Computed values

[PET-OMAD-S (machine-learned potential)] Ti4Ir3PtGe4 (P-43m): volume per atom = 17.1 A^3/atom
[AM05] Au6LiAgZn4 (I4/mmm) (remark: doubtful: it includes the strain energy of another functional's geometry): alloy formation enthalpy from the P4/mmm parent compounds Au3AgZn2 and Au3LiZn2 = -2.145 meV/atom
[PBEsol] K2SnGeBr6 (R3): harmonic mean of the directional hole effective masses = 0.138 mₑ
[optPBE-vdW] rutile-type calcium bromide: volume per atom = 34.2 A^3/atom [experiment: CaBr2 (Pnnm): volume 32.74 Å³/atom (diffraction)]
[r2SCAN] Al6MoWCo4 (I4/mmm): mass per unit volume = 7.423 g/cc, average distance from each atom to its closest neighbor = 2.486 Å, unit cell dimension a = 3.980 Å, unit-cell edge length c = 19.13 Å, average distance from the Al site to its first coordination shell = 2.705 Å
[HSE06] RbNaZn2P2 (P-3m1): calculated minimum direct energy gap = 1.609 eV
[PBEsol] Zr2CN (R-3m): unit cell dimension a = 3.265 Å, unit-cell edge length c = 15.99 Å, mass per unit volume = 7.037 g/cc, average distance from each atom to its closest neighbor = 2.306 Å
[MS-B86bl] Hf2SnN MAX phase: volume per atom = 16.5 A^3/atom
[r2SCAN] CoNi2 (I4/mmm): net magnetic moment μ = 1.08 μ_B/atom
[SG4] Ni3C (R-3c), +2% biaxial strain in the (10-10) plane: near-Fermi-level density of states (DOS, window half-width ≈ 0.2 eV) = 0.658 states/eV per atom, E(ε) − E(0) = 6.324 meV/atom, mean in-plane stress σ_∥ (positive = tensile) = 5.412 GPa
[PBEsol] Mg4Te3S (Cm): volume per atom = 30.3 A^3/atom
[PET-OMat-S (machine-learned potential)] LaMnFePb2 (I-4m2) (remark: not the ground state): ΔH_f = 0.08 eV per atom
[r2SCAN] NaAg3TiS4 (P-43m): volume per atom = 24.3 A^3/atom
[PBEsol] Mn2PdGe (P4/mmm): longitudinal acoustic velocity (polycrystalline average) = 4.976 km/s, v_t (polycrystal) = 2.663 km/s, Debye temperature (elastic) = 375.0 K
[HSE06] InGa4P2As3 (R3m), +1.2% (0001) biaxial strain: calculated energy band gap = 1.26 eV
[PET-MAD-S 1.6 (machine-learned potential)] ZnIn2PbCl6 (R3): volume per atom = 28.5 A^3/atom
[PBEsol] Ta2VSiC4 (P3m1): ΔH_f = 0.09 eV per atom
[LDA] Si2GeS6 (Fdd2) (remark: doubtful): harmonic mean of the directional hole effective masses = 1.749 mₑ
[SevenNet-l3i5 (machine-learned potential)] K2SnHfTeSe3 (Pm): ΔH_f = -1.04 eV per atom
[HSE06+D3(BJ)] trigonal selenium (P3121), +0.8% (11-20) biaxial strain: calculated energy band gap = 1.54 eV [experiment: unstrained Se (P3121): band gap 1.8 eV (298 K)]
[AM05] Hf2Nb2CN3 (Pmmm): near-Fermi-level density of states (DOS, window half-width ≈ 0.2 eV) = 0.363 states/eV per atom
[SevenNet-l3i5 (machine-learned potential)] SrRhSn (P4/nmm) (remark: without LO-TO splitting): highest-frequency Γ mode without LO–TO splitting = 166 cm-1
[HSE06] ZnPtO3 (R3c): ΔH_f = -0.86 eV per atom
[r2SCAN] Ag2LuGaSe2Te2 (C2) (remark: without LO-TO splitting): highest-frequency Γ mode without LO–TO splitting = 217 cm-1